{"compound": "Al3P2As (010) surface", "space_group": "Imm2", "system": "11.8 Å thin film", "method": "WC", "calculated direct band gap [eV]": 1.561}
{"compound": "platinum nickel germanide (PtNiGe2)", "space_group": "Pmn2_1", "system": "(100) facet, 5.4 Å thin film", "method": "DFT-r2SCAN", "workfunction [eV]": 4.65}
{"compound": "CdI2-type MgI2", "method": "r²SCAN+D3(BJ)", "V/N [A^3/atom]": 34.4, "expt.": "volume = 34.18 Å³/atom (150 K, diffraction)"}
{"compound": "magnesium aluminum oxide (Mg3Al2O6)", "space_group": "R3m", "system": "neutral Al-site vacancy (6-fold site), 44 atoms per supercell", "method": "DFT-r2SCAN", "net spin magnetization integrated over the cell [Bohr magnetons]": 2.999, "maximum local spin moment [Bohr magnetons]": 0.445}
{"compound": "InGaAlAs3", "space_group": "P3m1", "system": "neutral As vacancy (next to 3 Al and 1 In), 24-atom cell, from the pure elements", "method": "DFT-PBEsol", "formation energy [eV]": 3.20}
{"compound": "InGaO3 II", "system": "Sn substitutional on In, site fraction 1/6", "method": "PBE+D3", "calculated widest gap in the density of states around E_F [eV]": 1.467, "calculated gap between the highest occupied and lowest unoccupied levels [eV]": 0.000, "expt.": "undoped InGaO3 (β-Ga2O3 type, C2/m): band gap = 3.3 eV (approximate)"}
{"compound": "indium aluminum oxide (InAl3O6)", "space_group": "R3", "system": "neutral antisite In on the Al sublattice (site 2 of 3), 40-atom supercell, referenced to the pure elements", "method": "MACE-MPA-0 (machine-learned potential)", "formation energy [eV]": 4.38}
{"compound": "TiRh3", "space_group": "Pm-3m", "system": "neutral Rh-on-Ti antisite, 32-atom cell, Ti-rich", "method": "PET-OMat-S (machine-learned potential)", "formation energy [eV]": 3.59}
{"compound": "alpha-PbO2", "space_group": "Pbcn", "system": "(100) surface, 5.1 Å film", "method": "DFT-HSE06", "IP [eV]": 8.50}
{"compound": "Ti3MoAl8 intermetallic", "space_group": "Imm2", "system": "neutral C interstitial, 24-atom supercell, referenced to the pure elements", "method": "vdW-DF-cx", "remark": "doubtful: it includes the strain energy of another functional's geometry", "formation energy [eV]": 0.06}
{"compound": "LiBiCl2Br2", "space_group": "Cmmm", "method": "PBE+D3(BJ)", "ΔH_f [eV/atom]": -1.29}
{"compound": "face-centered cubic Co (111) surface", "system": "6.1 Å thin film", "method": "DFT-PBE", "workfunction [eV]": 5.00, "expt.": "Co (fcc, Fm-3m): work function = 5 eV"}